At the HSE06 hybrid DFT level, N-site O (next to 1 Al and 3 In) in InAl2N3 (P63mc) (1 in 18) (remark: doubtful: the moment doesn't fit the electron count, so bands are partly filled on this k-mesh) shows a computed width of the largest electronic gap close to E_F of 1.204 eV, a computed gap between the highest occupied and lowest unoccupied levels of 0.000 eV, a total spin moment per cell of 0.778 μB and a largest single-site spin moment (m_max) of 0.086 μB.
According to DFT (PBE), a neutral Mg self-interstitial in Mg3AsSb (Pmm2) (30-atom cell) has a computed width of the largest electronic gap close to E_F of 0.285 eV and a computed gap between the highest occupied and lowest unoccupied levels of 0.000 eV.
At the DFT-LDA level, GaAl3P2As2 (Pm) shows a computed width of the largest electronic gap close to E_F of 1.173 eV and a computed gap between the highest occupied and lowest unoccupied levels of 1.173 eV.
According to DFT (PBEsol), a neutral S antisite on the W site in a sheet of tungsten disulfide (36-atom cell) (remark: doubtful) has a computed width of the largest electronic gap close to E_F of 0.502 eV.
At the revPBE level, Na-site Sr in NaBaPdH3 (P63/mmc) (1 in 6) shows a computed width of the largest electronic gap close to E_F of 1.097 eV and a computed gap between the highest occupied and lowest unoccupied levels of 0.000 eV.
According to PBEsol0, the neutral vacancy in selenium (P3121) (27-atom cell) has a computed width of the largest electronic gap close to E_F of 0.567 eV and a computed gap between the highest occupied and lowest unoccupied levels of 0.000 eV. Experimentally, undoped Se (hexagonal (grey, metallic), P3121) has a band gap of 1.79 eV (300 K).
According to PBEsol+D3(BJ), alpha-cristobalite-like carbon dioxide has a computed width of the largest electronic gap close to E_F of 6.484 eV and a computed gap between the highest occupied and lowest unoccupied levels of 6.484 eV.
According to r2SCAN meta-GGA, MgTiTa2O8 (P2) has a computed width of the largest electronic gap close to E_F of 3.238 eV and a computed gap between the highest occupied and lowest unoccupied levels of 3.238 eV.
At the DFT (PBEsol) level, C substituting for N (site 5 of 8) in GeSi5N8 (Pm) (1 in 16) shows a computed width of the largest electronic gap close to E_F of 2.918 eV and a computed gap between the highest occupied and lowest unoccupied levels of 0.489 eV.
According to DFT (PBE), Al-site In in B3 aluminum arsenide (1 in 27) has a computed width of the largest electronic gap close to E_F of 1.484 eV and a computed gap between the highest occupied and lowest unoccupied levels of 1.484 eV. Measurements on undoped AlAs (F-43m) find a band gap of 2.16 eV (approximate).
According to DFT-LDA, a neutral S self-interstitial in gallium(II) sulfide (R-3m) (28-atom cell) has a computed width of the largest electronic gap close to E_F of 1.256 eV and a computed gap between the highest occupied and lowest unoccupied levels of 1.256 eV. In the lab, GaS (3-layer polytype, R-3m) shows a band gap of 2.55 eV (film, room-temperature photoluminescence).
According to HSE06 hybrid DFT, a neutral Ba vacancy (site 1 of 3) in Ba3HfTi2O9 (Cm) (30-atom cell) (remark: doubtful: the moment doesn't fit the electron count, so bands are partly filled on this k-mesh) has a computed width of the largest electronic gap close to E_F of 3.038 eV, a computed gap between the highest occupied and lowest unoccupied levels of 0.000 eV, a total spin moment per cell of 1 μB and a largest single-site spin moment (m_max) of 0.209 μB.
At the HSEsol level, a neutral Sn vacancy in ZrSnSe4 (P-3m1) (24-atom cell) shows a computed width of the largest electronic gap close to E_F of 0.601 eV and a computed gap between the highest occupied and lowest unoccupied levels of 0.601 eV.
At the DFT-LDA level, Sn4Ge4Se7Te (Pm) shows a computed width of the largest electronic gap close to E_F of 0.653 eV and a computed gap between the highest occupied and lowest unoccupied levels of 0.653 eV.
At the revPBE level, aluminum tantalate (Pbcn) shows a computed width of the largest electronic gap close to E_F of 3.334 eV and a computed gap between the highest occupied and lowest unoccupied levels of 3.334 eV.
At the HSE06+D3(BJ) level, Ba4GeBr4 (P-43m) shows a computed width of the largest electronic gap close to E_F of 0.532 eV and a computed gap between the highest occupied and lowest unoccupied levels of 0.532 eV.
According to PBE0@PBE, a neutral O self-interstitial in Hf4SnGeSi2O16 (P-4m2) (24-atom cell) has a computed width of the largest electronic gap close to E_F of 5.343 eV and a computed gap between the highest occupied and lowest unoccupied levels of 5.343 eV.
At the PBE0@PBE level, a neutral Sn-on-Ge antisite (site 2 of 4) in SnGe4Te5 (Cm) (30-atom cell) shows a computed width of the largest electronic gap close to E_F of 0.941 eV and a computed gap between the highest occupied and lowest unoccupied levels of 0.941 eV.
According to DFT (PBE), wurtzite ZnS (P63mc) (under -1% of biaxial strain in the (0001) plane) has a computed width of the largest electronic gap close to E_F of 2.095 eV and a computed gap between the highest occupied and lowest unoccupied levels of 2.095 eV. Measurements on unstrained ZnS (2H, P63mc) find a band gap of 3.91 eV (2 K, gap at Gamma).
According to DFT (PBE), a neutral P antisite on the Ga site (next to 1 As and 3 P) in CuPt-ordered Ga2PAs (R3m) (28-atom cell) has a computed width of the largest electronic gap close to E_F of 0.355 eV and a computed gap between the highest occupied and lowest unoccupied levels of 0.355 eV. As measured, undoped Ga2PAs (alloy, F-43m) has a band gap of 2.0 eV (300 K).
According to rev-vdW-DF2, I substituting for Se (next to 6 Sb) in Sc2GeSb2Se7 (P-3m1) (4.76% I) has a computed width of the largest electronic gap close to E_F of 0.573 eV and a computed gap between the highest occupied and lowest unoccupied levels of 0.000 eV.
At the DFT (PBE) level, La-site Ba in lanthanum oxide (C2/m) (under -4.5% of biaxial strain in the (11-20) plane, 25% Ba) shows a computed width of the largest electronic gap close to E_F of 3.727 eV and a computed gap between the highest occupied and lowest unoccupied levels of 0.000 eV. Measurements on undoped La2O3 (P-3m1) find a band gap of 6.0 eV (approximate).
According to LAK, a neutral S vacancy (site 3 of 5) in Mg4CdS5 (Cm) (30-atom cell) has a computed width of the largest electronic gap close to E_F of 2.143 eV and a computed gap between the highest occupied and lowest unoccupied levels of 2.143 eV.
According to r2SCAN meta-GGA, Sc-site Mg (4-fold site) in Sc2GaAlO6 (Cm) (25% Mg) has a computed width of the largest electronic gap close to E_F of 2.941 eV and a computed gap between the highest occupied and lowest unoccupied levels of 0.505 eV.
According to r2SCAN+D3(BJ), CdI2-type hafnium disulfide has a computed width of the largest electronic gap close to E_F of 1.363 eV and a computed gap between the highest occupied and lowest unoccupied levels of 1.363 eV. In the lab, it shows a band gap of 1.9 eV.
According to HSE06@PBE, MgZnGe2O6 (R3) has a computed width of the largest electronic gap close to E_F of 4.867 eV and a computed gap between the highest occupied and lowest unoccupied levels of 4.867 eV.
At the HSE06@PBE level, CdSnMoO6 (P312) shows a computed width of the largest electronic gap close to E_F of 3.573 eV and a computed gap between the highest occupied and lowest unoccupied levels of 3.573 eV.
According to HSE03, Ti-site Zr in rutile (titanium dioxide) (1 in 8) has a computed width of the largest electronic gap close to E_F of 3.208 eV and a computed gap between the highest occupied and lowest unoccupied levels of 3.208 eV. Experiment gives undoped TiO2 (rutile, P42/mnm) a band gap of 3.0 eV (direct).
At the r2SCAN meta-GGA level, Al-site Ga (next to 1 As and 3 Sb) in Al3BiAsSb (P3m1) (1 in 12) shows a computed width of the largest electronic gap close to E_F of 0.291 eV and a computed gap between the highest occupied and lowest unoccupied levels of 0.291 eV.
According to PBE+D3(BJ), a neutral In-on-Cd antisite in defect chalcopyrite CdIn2Te4 (I-4) (35-atom cell) has a computed width of the largest electronic gap close to E_F of 0.659 eV and a computed gap between the highest occupied and lowest unoccupied levels of 0.000 eV. Measurements on undoped CdIn2Te4 (I-4) find a band gap of 1.15 eV (indirect).
According to DFT-LDA, Te-site Bi in Ga2TeSe (R3m) (under -1.2% of biaxial strain in the (0001) plane (on the ordered crystal's own axes), 25% Bi) has a computed width of the largest electronic gap close to E_F of 0.238 eV and a computed gap between the highest occupied and lowest unoccupied levels of 0.000 eV. In experiments on GaTe0.5Se0.5 (alloy, monoclinic, C2/m), the band gap is 1.8 eV (nanostructure, photoluminescence).
According to PBE+U, tetragonal lead titanate has a computed width of the largest electronic gap close to E_F of 2.546 eV and a computed gap between the highest occupied and lowest unoccupied levels of 2.546 eV.